{"compound": "magnesium hexafluorogermanate (MgGeF6)", "space_group": "R-3", "method": "r²SCAN+rVV10", "formation energy from the elements [eV per atom]": -3.2}
{"compound": "spinel magnesium scandium sulfide", "method": "r²SCAN+rVV10", "net spin moment [Bohr magnetons per atom]": 0.0}
{"compound": "Zr2S3", "space_group": "C2/m", "system": "(131) surface", "method": "DFT-r2SCAN", "E_surf [J/m^2]": 0.6}
{"compound": "Rb2Au5In3", "space_group": "C2/m", "method": "DFT-r2SCAN", "formation energy from the elements [eV per atom]": -0.3}
{"compound": "In5P3S3", "space_group": "Cm", "method": "r²SCAN+rVV10", "compression modulus [GPa]": 44}
{"compound": "MgMo3S4", "space_group": "P-1", "method": "r²SCAN+rVV10", "net spin moment [Bohr magnetons per atom]": 0.0}
{"compound": "CaBeO2", "space_group": "P3121", "method": "AFQMC on cohesion (with the RPA's size correction)", "auxiliary-field QMC cohesive energy E_coh [eV per atom]": 5.802, "relative correlation contribution to the cohesive energy [%]": 28}
{"compound": "NaAsS2", "space_group": "P21/c", "experimental value": "band gap 2.23 eV", "method": "DFT-HSE06", "computed band gap [eV]": 2.1}
{"compound": "Fe2Co5Si", "space_group": "P4/mmm", "method": "DFT-r2SCAN", "net spin moment [Bohr magnetons per atom]": 1.8}
{"compound": "Zn3Te2S", "space_group": "P3m1", "system": "(01-13)-oriented surface", "method": "r²SCAN+rVV10", "E_surf [J/m^2]": 0.5}
{"compound": "Ga3TiN4", "space_group": "Pm-3m", "method": "DFT-r2SCAN", "mass per unit volume [g/cm³]": 6.73, "ΔE vs. competing phases [meV/atom]": 495, "cohesive energy per atom [eV per atom]": 4.53, "density of states at the Fermi level [per eV per atom]": 0.21}
{"compound": "In7Te", "space_group": "Fm-3m", "method": "r²SCAN+rVV10", "net spin moment [Bohr magnetons per atom]": 0.0}
{"compound": "HoMoB4", "space_group": "Pbam", "system": "(041)-oriented surface", "method": "DFT-r2SCAN", "WF [eV]": 4.1}
{"compound": "ilmenite nickel titanate", "method": "DFT-r2SCAN", "shear elastic modulus [GPa]": 92, "E [GPa]": 239}
{"compound": "Ca3CoRhO6", "space_group": "R-3c", "experimental value": "ordered moment 3.7 μB (for Co, along c, ordered trigonal prismatic Co site, neutron diffraction), saturation moment per atom 0.3636 μB (in a saturating field, field-induced saturation magnetisation)", "method": "DFT-HSE06", "maximum magnetic moment on an individual atom [μB]": 2.70, "magnetic polarization J [T]": 0.00, "energy of the lowest non-ferromagnetic order relative to the ferromagnetic state [meV per magnetic atom]": -1}
{"compound": "cubic spinel zinc indate", "system": "(210)-oriented surface", "method": "DFT-r2SCAN", "E_surf [J/m^2]": 1.3}